Computed values

crystal	space group	case	functional	remark	work function [eV]	expt.
MoSi2	Pnma, orthorhombic	(001) slab, 16.7 Å film	hybrid DFT (HSE06)	-	3.67	MoSi2 (I4/mmm): work function = 4.5 eV (approximate mid-value of reported values)
Sc2V2O7	C2/m, monoclinic	(010) slab, 13.3 Å film	DFT-PBEsol	-	3.31	-
Ag2TeI6	-	Sb substituting for Te in a sheet, 1 in 4	EV93	-	5.56	-
W3MoC4	-	(100)-oriented film, about 7 Å thick ({11-20} on the underlying hexagonal axes), with Nb for the outermost Mo	DFT-PBEsol	-	4.46	-
MgIrP	P21/c	(010) surface, 7.7 Å film	v2-sregTM	-	4.34	-
HfZrCoSi2	I-4m2, tetragonal	(100) slab, 7.6 Å film	hybrid DFT (HSE06)	doubtful	4.07	-
La2AgSn2	P4/mbm, tetragonal	(100) slab, 11.4 Å film	DFT-PBEsol	-	3.01	-
TiMoAl4	Imma, orthorhombic	(110) slab, 8.2 Å film	HSE12	-	4.32	-
LaZnAl	C2/m, monoclinic	(110) slab, 15.8 Å film	MS1	-	3.06	-
HfCoSi3	Cmmm, orthorhombic	(100) slab, 5.7 Å film	vdW-DF-cx	-	4.63	-
MgZn2	C2/c, monoclinic	(001) slab, 9.7 Å film	DFT (r2SCAN)	-	3.80	-
VSe2	P63/mmc	sheet, 4 layers	DFT (r2SCAN)	doubtful	5.36	VSe2 (P-3m1): work function = 5 eV (film, 1 layer, 300 K, synchrotron photoemission)
GeP	-	silicon substitutional on phosphorus (Si(P)) in a sheet, 1 in 24	DFT-PBEsol	doubtful: a missing or small moment may come from starting with too little spin, or none	5.39	-
Ag8As	I4/mmm, tetragonal	(100) slab, 4.3 Å film	DFT-PBEsol	-	4.12	-
TiPtAu	P4/nmm	(001) surface, 8.5 Å film	TM	-	5.02	-
Y2SbTe	P4/mmm, tetragonal	(110) slab, 9.2 Å film	DFT (r2SCAN)	doubtful	3.15	-
VIrGa	P-62m, hexagonal	(10-10) slab, 18.6 Å film	EV93	-	4.03	-
LaCoO3	Pnma, orthorhombic	(001) slab, 10.8 Å film	DFT (r2SCAN)	-	5.22	-
Sc4PdNi3	R-3m, rhombohedral	(10-10) slab, 6.5 Å film	hybrid DFT (HSE06)	-	3.27	-
Sc4BBrCl4	C2/m	(010) surface, 7.1 Å film	r²SCAN+SOC	-	2.71	-
Nb5Ir4Rh	P4/mmm, tetragonal	(101) slab, 5.6 Å film	DFT-PBEsol	-	4.41	-
La2AgSi3	P-6m2, hexagonal	(11-20) slab, 6.3 Å film	DFT-PBEsol	-	3.84	-
Ag2Cu7	I4/mmm, tetragonal	(101) slab, 10.9 Å film	DFT (r2SCAN)	-	4.34	-
Nb2TiSe6	C2/m, monoclinic	nanosheet, 2 layers	r²SCAN+rVV10	-	5.21	-